Calculated properties

crystal & symmetry & system & method & remark & result & observed \\
\hline
CGeSi & Cm & substitutional P on the C site (PC) (site 1 of 2), 1 in 12 & r²SCAN & - & lattice parameter along the a axis 11.42 Å; lattice parameter b 3.443 Å; unit cell dimension c 4.932 Å; avg. dopant–NN distance 1.802 Å; relative change in volume per atom 3.130 % & - \\
Mo$_5$V$_2$ & C2/m & (001) slab, 20.4 Å film & r2SCAN+rVV10+SOC & - & work function φ 3.82 eV & - \\
Cr$_2$Pd$_3$Pt$_3$ & Fmmm & - & r²SCAN & - & Poisson's ratio from the Hill-averaged bulk and shear moduli 0.323; polycrystalline longitudinal elastic wave velocity v$_l$ 4.592 km/s; polycrystalline shear wave velocity 2.350 km/s; Debye temperature (elastic) 319.8 K & - \\
Fe2RhAu & I4/mmm & (100) surface, 5.7 Å film & PET-OMat-S (machine-learned potential) & - & surface formation energy 1.94 J/m^2 & - \\
F$_4$In$_2$Pb & I4/mmm & free-standing 2D crystal, 2 layers & LDA & - & ionization potential (IP) 4.87 eV & - \\
AuPd$_2$Si$_4$ & R$\bar{3}$m & - & r2SCAN+SOC & doubtful: it includes the strain energy of another functional's geometry & formation energy -0.15 eV per atom & - \\
K2NaGaI4 & P2/m & Se substituting for I (next to 2 Ga, 3 K and 1 Na), 6.25% Se & r²SCAN & doubtful: the cell's symmetry or starting geometry may have kept it from a lower structure & largest atomic spin magnetic moment 0.197 Bohr magnetons & - \\
strontium trisulfide & P$\bar{4}$2$_1$m & (100) slab, 13.3 Å film & LDA & - & calculated E$_g$^dir 1.352 eV & - \\
Bi$_2$O$_{10}$Se$_3$ & C2/c & substitutional Br on the Se site (BrSe) (4-fold site), 1 in 6 & r2SCAN+rVV10 & - & ΔE$_{sub}$ 5.27 eV & - \\
A15 GeMo$_3$ & - & substitutional Ti on the Mo site (TiMo), 1 in 24 & GGA-PBEsol & - & density of states N(E) averaged over approximately E$_F$ ± 0.4 eV 0.490 states/eV per atom & - \\
TiAgZn6 & P4/mmm & Au substituting for Zn (next to 2 Ag, 2 Ti and 8 Zn), 1 in 24 & TM & - & density of states N(E) averaged over approximately E$_F$ ± 0.4 eV 0.376 states/eV per atom & - \\
ordered Sr$_3$Ga$_{4.5}$Al$_{6.5}$Zn & C2 & middle pair & HISS & - & density of states N(E) averaged over approximately E$_F$ ± 0.4 eV 0.188 states/eV per atom & - \\
Ti2Ag & I4/mmm & Si substituting for Ag, 1 in 9 & r²SCAN & - & density of states N(E) averaged over approximately E$_F$ ± 0.4 eV 0.812 states/eV per atom & - \\
CHf$_5$N$_7$Nb$_3$ & Pm & - & HSE & - & density of states N(E) averaged over approximately E$_F$ ± 0.4 eV 0.319 states/eV per atom & - \\
Ir2Si & Pnma & - & r²SCAN & - & lattice parameter along the a axis 5.280 Å; lattice parameter b 3.984 Å; unit cell dimension c 7.669 Å; volumetric mass density 16.98 g/cm³; mean nearest-neighbour distance 2.422 Å; closest atom–atom distance 2.407 Å & density = 17.066 g/cm³ (X-ray) \\
AsBi$_2$Se & R$\bar{3}$m & (10$\bar{1}$0) slab, 10.6 Å film & GGA-PBEsol & - & surface formation energy 0.37 J/m^2 & - \\
gallium diiodide & C2 & (100) slab, 12.4 Å film & rMS-RPBEl & doubtful: it includes the strain energy of another functional's geometry & surface formation energy -0.02 J/m^2 & - \\
TiTaC2 & P-3m1 & - & HSE & doubtful: it includes the strain energy of another functional's geometry & formation energy -0.89 eV per atom & - \\
ordered Sr$_{0.5}$Ca$_{0.5}$N$_2$ & C2 & substitutional Eu on the Sr site (EuSr), 1 in 4 & HISS & doubtful: the cells may be in different spin or electronic states, so their differences needn't come from the stated change & density of states N(E) averaged over approximately E$_F$ ± 0.4 eV 0.000 states/eV per atom & - \\
Fe6CoNi & R-3m & neutral Ni-on-Fe antisite (next to 3 Co, 4 Fe and 1 Ni), 32-atom cell, from the pure elements & SevenNet-l3i5 (machine-learned potential) & - & defect formation enthalpy ΔH$_f$ 0.22 eV & - \\
In$_2$Ti$_9$Zn & P4/mmm & neutral antisite Zn on the In sublattice (ZnIn), 24-atom cell & GGA-PBEsol & - & density of states N(E) averaged over approximately E$_F$ ± 0.4 eV 1.240 states/eV per atom & - \\
Y2Mn3FeGe4 & C222 & - & r²SCAN & doubtful: it includes the strain energy of another functional's geometry & mixing energy relative to YMn$_2$Ge$_2$ and YFe$_2$Ge$_2$ in the I4/mmm structure -20.94 meV/atom & - \\
Cs2InCrI3Cl3 & Fmm2 & - & HISS & doubtful: it includes the strain energy of another functional's geometry & mixing energy relative to Cs$_2$InCrCl$_6$ and Cs$_2$InCrI$_6$ in the Fm$\bar{3}$m structure 17.05 meV/atom & - \\
BaBiLi & P4/nmm & (100) slab, 7.5 Å film & WC & doubtful: it includes the strain energy of another functional's geometry & surface formation energy 0.70 J/m^2 & - \\
Nb$_4$Si$_5$Ta$_2$ & C2/c & neutral vacancy on the Si sublattice (VSi) (next to 5 Nb, 3 Si and 2 Ta), 44-atom cell & r²SCAN & - & mean outward NN displacement Δr around the defect -0.027 Å; maximum host-atom displacement 0.192 Å & - \\
ordered Cd$_{0.25}$Zn$_{0.75}$Se$_{0.75}$Te$_{0.25}$ & P3m1 & (11$\bar{2}$0) slab, 10.3 Å film & GGA-PBEsol & - & E$_{vac}$ − E$_{CBM}$ 3.92 eV & - \\
AuInBi & P63mc & (11-20) surface, 4.5 Å film & HSE & doubtful: it includes the strain energy of another functional's geometry & surface formation energy 0.49 J/m^2 & - \\
CsCuBr3 & I4/mmm & (100) surface, 14.6 Å film & TM & - & calculated electronic band gap 0.42 eV & bulk CsCuBr3 (orthorhombic, face-sharing octahedral dimers, C2221): band gap = 1.8 eV (powder, 300 K, diffuse reflectance UV-Vis) \\
BaGe$_2$PdSi & I4mm & - & GGA-PBEsol & without LO-TO splitting & ω$_{max}$(Γ) 283 cm-1 & - \\
wurtzite zinc oxide & P6$_3$mc & substitutional Mo on the Zn site (MoZn), 1 in 18 & r²SCAN & - & calculated max. energy gap near E$_F$ 1.286 eV; calculated E$_{gap}$ (HOMO-LUMO) 0.000 eV & undoped ZnO (wurtzite, P63mc): band gap = 3.37 eV (bulk) \\
Ge$_2$PdY$_3$Zn$_3$ & P31m & neutral antisite Zn on the Ge sublattice (ZnGe), 54-atom cell, from the pure elements & r2SCAN+rVV10 & - & defect formation enthalpy ΔH$_f$ 1.46 eV & - \\
Ga$_2$In & Fd$\bar{3}$m & substitutional Sn on the Ga site (SnGa), 1 in 16 & r²SCAN & - & lattice parameter along the a axis 8.074 Å; average distance from the impurity site to the 6 nearest atoms 3.119 Å; relative change in volume per atom 3.077 % & - \\